Computed values

Cs2IBr in Fm-3m, no. 225, +1.6% biaxial strain in the (001) plane | LAK | volume 46.2 A^3/atom
tetragonal BaTiO3 in P4mm, -0.5% biaxial strain in the (100) plane | r2SCAN meta-GGA | c-axis length 4.093 angstrom | D_calc 6.005 g/cm³ | average nearest-neighbor distance 2.084 angstrom | shortest bond length from O to its first coordination sphere 1.826 angstrom | distance from oxygen to the furthest atom in its first coordination sphere 1.999 angstrom | strain along the (100) plane normal 0.332 %; vs experiment: unstrained BaTiO3 (tetragonal, P4mm): a = 3.995, c = 4.034 Å (298 K), density = 6.02 g/cm³ (calculated from crystal structure)
GeSnO4 in P-4m2, no. 115 | SevenNet-l3i5 (machine-learned potential) | volume 11.2 A^3/atom
delta-zirconium dihydride | DFT (PBEsol) | electronic density of states near the Fermi level (within about 0.2 eV) 0.456 states/eV per atom | ⟨vF⟩ 2.616 10⁵ m/s
LiSbSe2 in Cm, no. 8 | PET-MAD-S 1.6 (machine-learned potential) | ΔHf -0.71 eV/atom
sulfur (S) in P3121, no. 152 | rSCAN | lowest zone-center optical phonon frequency (negative if imaginary) 100.3 cm^-1
SnSi3O8 in Fmm2 | SevenNet-0 (machine-learned potential) (remark: without LO-TO splitting) | maximum zone-center phonon frequency (no LO-TO splitting) 1161 cm^-1
MnWSb2 in P-3m1, no. 164, at 1.5 GPa | DFT (PBE) (remark: doubtful: the k-mesh, or the interpolation on it, may be too coarse) | electronic density of states at the Fermi level N(EF) 0.807 states/eV per atom | ⟨vF⟩ 3.370 10⁵ m/s | spin polarization near the Fermi level -0.79 %
antifluorite lithium sulfide in Fm-3m, no. 225 | r2SCAN meta-GGA | max. Γ phonon freq. (computed cell) 511.7 cm^-1
WMo in Imma, no. 74 | DFT (PBEsol) | electronic density of states near the Fermi level (within about 0.2 eV) 0.537 states/eV per atom | ⟨vF⟩ 7.158 10⁵ m/s
GeS2 in I-42d, on the lattice of SiS2 | DFT-LDA | lowest zone-center optical phonon frequency (negative if imaginary) 101.3 cm^-1 | average high-frequency dielectric constant 7.103
MoNiP2 in P-3m1, no. 164 | revPBE | electronic density of states near the Fermi level (within about 0.2 eV) 0.268 states/eV per atom
WMo3O8 in P2/m, no. 10 | WC | electronic density of states near the Fermi level (within about 0.4 eV) 0.370 states/eV per atom
TiPt2NiSi4 in Pm, -2% biaxial strain in the (010) plane | PET-OMat-S (machine-learned potential) | volume 14.6 A^3/atom
Hg2PI in P3m1, no. 156 | PBE+D3(BJ) | D_calc 7.288 g/cm³ | average nearest-neighbor distance 2.617 angstrom | length of lattice vector a 4.371 angstrom | c-axis length 7.699 angstrom | avg. 1NN shell distance (Hg site) 2.508 angstrom
tungsten disilicide (WSi2) in P6/mmm, no. 191 | DFT (PBEsol) (remark: doubtful) | ⟨vF⟩ 7.478 10⁵ m/s
MgZnSn2O6 in Cm, no. 8 | DFT (PBEsol) | volume 12.1 A^3/atom
In2GeSnO7 in Cm | SevenNet-0 (machine-learned potential) | Voigt–Reuss–Hill shear modulus 38.81 GPa | Young's modulus (Voigt–Reuss–Hill average) 102.8 GPa | νH 0.325 | speed of sound (longitudinal, polycrystalline) 5.170 km s⁻¹ | vt (polycrystal) 2.633 km s⁻¹ | Debye temperature ΘD from the average sound velocity 361.3 K
BiP4TaO10 in Pc, no. 7 | MACE-MPA-0 (machine-learned potential) (remark: without LO-TO splitting) | maximum zone-center phonon frequency (no LO-TO splitting) 919 cm^-1
Fe2N3 in P-3m1, no. 164 | PET-OMat-S (machine-learned potential) | volume 8.0 A^3/atom
InCuO in P4322, no. 95 | DFT (PBEsol) | volume 17.8 A^3/atom
YAlS3 in Pm-3m, no. 221, at 2.5 GPa | DFT-LDA | volume 18.2 A^3/atom
yttrium tantalate (YTaO4) in I-4m2, no. 119 | MACE-MPA-0 (machine-learned potential) | ΔHf -3.37 eV/atom; vs experiment: YTaO4 (M' monoclinic, P2/c): formation enthalpy = -2067 kJ/mol (powder, 298 K, oxide melt solution calorimetry with literature oxide enthalpies)
Ta2VC3 in Immm, no. 71, -1.5% biaxial strain in the (100) plane | DFT-LDA | distance from tantalum to the furthest atom in its first coordination sphere 2.191 angstrom | strain along the (100) plane normal 0.964 %